First-principles data

* Cd4Cu2S5O (C2/m), at 7.5 GPa: MACE-MPA-0 (machine-learned potential) volume 16.9 Å3/atom
* ordered GdNi4Sn0.5Ge0.5 (Immm): PBEsol formation energy per atom -0.46 eV atom⁻¹
* LiLu2OsO6 (P21/c): SevenNet-0 (machine-learned potential) bulk elastic modulus 94 GPa
* As2SSe2 (R-3m), +1.2% uniaxial strain along [11-20]: HSE06+D3 (remark: doubtful) directional harmonic mean hole mass ⟨1/mh*⟩⁻¹ 0.370 m_0
* Y4Sb3Bi (Fmmm): HSE06 D(E) averaged from about 0.4 eV below to about 0.4 eV above EF 0.088 states/eV per atom
* Ca3GeO (Imma), +0.75% uniaxial strain along [010]: HSE06 calculated direct band gap 0.583 eV, E_strained − E_unstrained 0.437 meV atom⁻¹, uniaxial tensile stress (negative in compression) 0.873 GPa; vs observed: Ca3GeO (Imma): optical gap 0.8 eV (from a Tauc plot for a direct gap, at room temperature, by diffuse reflectance, on a pressed powder)
* NbInF3 (Pm-3m): r2SCAN (remark: doubtful: a missing or small moment may come from starting with too little spin, or none) crystallographic density Dx 5.555 g/cm^3, ⟨dNN⟩ 2.324 angstrom, lattice parameter along the a axis 4.293 angstrom, average Nb-site bond length (6 nearest neighbors) 2.147 angstrom
* Sr2Cu2BiSb (P-4m2): BEEF-vdW volume 28.0 Å3/atom
* RbNCO (R3m), on the lattice of KNCO: GW (G0W0 from r2SCAN) calculated direct band gap 7.982 eV
* BaCa2CuSi2O8 (P-3m1): MGGAC D(E) averaged from about 0.4 eV below to about 0.4 eV above EF 0.184 states/eV per atom, spin polarisation of the electronic states near the Fermi level -100 %, maximum atom-resolved spin moment 0.769 μ_B
* TiTaGe (P4/nmm): PET-OMat-S (machine-learned potential) volume 17.3 Å3/atom
* MgCo2B2 (I4/mmm): PBEsol lowest zone-center optical phonon frequency (negative if imaginary) 246.8 cm-1
* ZrTiNbSb (I4/mmm): r2SCAN+D3(BJ)-ATM volume 19.4 Å3/atom
* V3CP (Cmcm), +1% biaxial strain in the (001) plane, other dimensions held: r2SCAN ⟨dNN⟩ 2.095 angstrom, min. V–1NN distance 1.976 angstrom, distance from vanadium to the furthest atom in its first coordination sphere 2.086 angstrom
* C4H4TlI3N2 (P-1): r2SCAN+D3(BJ) (remark: doubtful) directional harmonic mean hole mass ⟨1/mh*⟩⁻¹ 2.860 m_0
* BeHg3S4 (P-43m): rMGGAC CBM effective mass 0.17 m_0
* Hf4SnS8Te2 (P3m1): r2SCAN+rVV10 volume 24.2 Å3/atom
* NpSi2 (C2/c): N12 calculated band gap Eg 0.00 eV
* C6H7IO3 (P1): r2SCAN+D3(BJ) volume 10.8 Å3/atom
* Pt4Ag2InGa (P4/mmm), -1% biaxial strain in the (001) plane: PBEsol volume 15.7 Å3/atom
* LaCsSe2 (R-3m): HSE06 calculated band gap Eg 2.94 eV
* Ti3Sn (Pm-3m), -0.8% biaxial strain in the (001) plane: WC (remark: doubtful) average electron speed at the Fermi level 1.848 10⁵ m/s
* ordered Cd0.4Zn0.6Se0.6Te0.4 (R3m): M06 calculated band gap Eg 1.22 eV
* W2ReS4Se2 (Cm): r2SCAN+D3(BJ) lattice parameter along the a axis 12.70 angstrom, b-axis length 3.231 angstrom, c-axis lattice parameter 9.712 angstrom, crystallographic density Dx 8.271 g/cm^3, ⟨dNN⟩ 2.421 angstrom, conventional unit cell angle β 122.2 deg